Cd4ZnSeTe4 in I-4m2, -2.25% biaxial strain in the (001) plane by r²SCAN0 => theoretical smallest direct gap 2.347 eV
Al2NiSi in P6_3/mmc, constrained to the Mg2NiSi lattice by DFT-PBEsol => density of states within about 0.2 eV of the Fermi level 0.667 states/eV per atom
ZnPb4Se2Te3 in I-4m2 by r²SCAN+rVV10+SOC => volume 39.1 Å³/atom
Cu2HgSiSTe2Se in Cm by PET-OMat-S (machine-learned potential) => volume 25.1 Å³/atom
HfTiC in Pmn21 by DFT-PBEsol => bulk modulus 185 GPa
NiAl2 in I4/mcm by DFT-PBEsol => resistivity from phonons at 300 K (in the basal plane) 7.081 μΩ cm, resistivity from phonons at 300 K (along c) 13.95 μΩ cm, electron-phonon coupling constant λ 0.430, electrons' mean free path at 300 K 11.82 nm
Cu2AlGaI8 in C2 by DFT (r2SCAN) => highest zone-centre vibration of the computed cell 332.0 cm⁻¹, energy of mixing from CuGaI4 and CuAlI4 in the I-4 structure -0.066 meV/atom
In3Al4P4As3 in R3m by hybrid DFT (HSE06) => theoretical band gap 1.34 eV
ReRh2 in Cmcm, at 7.5 GPa by r²SCAN+SOC => density of states within about 0.2 eV of the Fermi level 0.598 states/eV per atom
In3Te4 in R-3m, -0.75% uniaxial strain along [1-100] by HISS+SOC => theoretical band gap 0.00 eV
Ca3NbSn2O9 in P-3m1 by DFT (r2SCAN) => density of states within about 0.4 eV of the Fermi level 0.384 states/eV per atom
germanium oxide in C222_1 by hybrid DFT (HSE06) => theoretical band gap 5.39 eV; vs expt.: GeO2 (rutile, P42/mnm): band gap = 4.68 eV (10 K, optical absorption)
LuCuO2 in P6_3/mmc by MS0 => volume 14.6 Å³/atom
YZr2N3 in P-3m1 by AM05 => density of states within about 0.2 eV of the Fermi level 0.272 states/eV per atom
Rb3SbSe4 in I-43m by hybrid DFT (HSE06) => lattice constant a 8.421 Å, density 3.859 g/cm³, mean distance to the nearest neighbour 2.847 Å
NbWVC3 in Cm by DFT-PBEsol => density of states within about 0.2 eV of the Fermi level 0.662 states/eV per atom, shear modulus (Hill average) 170.3 GPa, Young's modulus (Hill average) 433.5 GPa, Drude plasma energy (mean over directions) 3.807 eV, resistivity times mean free path, ρλ (mean over directions) 10.55 10⁻¹⁶ Ω m², Poisson's ratio (Hill average) 0.272
MgCdRh2N2 in P4/mmm by DFT-PBEsol => elastic constant C33 660.1 GPa, elastic constant C44 34.98 GPa, Poisson's ratio (Hill average) 0.342, longitudinal speed of sound in a polycrystal 5.358 km/s, transverse speed of sound in a polycrystal 2.628 km/s, elastic Debye temperature 370.4 K
tetradymite (Bi2Te2S) in R-3m by rVV10 => formation energy -0.34 eV/atom
AlSiTe in C2/m by RS-DDH => theoretical band gap 1.48 eV
PbGeSn2S3Se in Pm by DFT-PBEsol => volume 24.3 Å³/atom
RbScSe2 in R-3m by r²SCANh => theoretical smallest direct gap 3.082 eV
BaMnGe in P4/nmm, -1% (100) biaxial strain by DFT (r2SCAN) (remark: doubtful: this method may have relaxed the cell to another structure than the given one) => lowest optical phonon at the zone centre (negative if imaginary) 62.02 cm⁻¹
Rb4Li2BiSb in Amm2, +3% [001] uniaxial strain, lateral dimensions fixed by PET-OMat-S (machine-learned potential) => lowest optical phonon at the zone centre (negative if imaginary) 35.57 cm⁻¹
MgZnGeSe2S2 in C2 by SevenNet-l3i5 (machine-learned potential) => bulk modulus 35 GPa
rock-salt strontium sulphide by DFT-PBEsol => Poisson's ratio (Hill average) 0.233, longitudinal speed of sound in a polycrystal 5.168 km/s, transverse speed of sound in a polycrystal 3.050 km/s, elastic Debye temperature 336.6 K
Cs2SiAsP in Ima2 by r²SCAN+D4 (remark: doubtful: it includes the strain energy of another functional's geometry) => energy of mixing from Cs2SiP2 and Cs2SiAs2 in the Ibam structure 2.458 meV/atom
ZrSnO4 in C2/m by hybrid DFT (HSE06) => density 5.274 g/cm³, mean distance to the nearest neighbour 1.990 Å, lattice constant a 13.09 Å, lattice constant b 3.972 Å, lattice constant c 6.949 Å, β of the conventional cell 107.3 °
TiSiTaC3 in Imm2 by SevenNet-l3i5 (machine-learned potential) => volume 10.2 Å³/atom
AlB2P2As in I-4m2, +2% (001) biaxial strain by evGW0@r²SCAN => theoretical smallest direct gap 1.630 eV
Pb2SeBr2 in R-3m by DFT (LDA) => hole mass (harmonic mean over directions) 0.392 m_e, shear modulus (Hill average) 12.84 GPa, Young's modulus (Hill average) 33.17 GPa, elastic constant C11 53.20 GPa, elastic constant C12 17.72 GPa
HgSb2 in P-3m1 by WC => theoretical band gap 0.00 eV
Al2HfN2 in R-3m by r²SCAN+D3(BJ) => volume 11.2 Å³/atom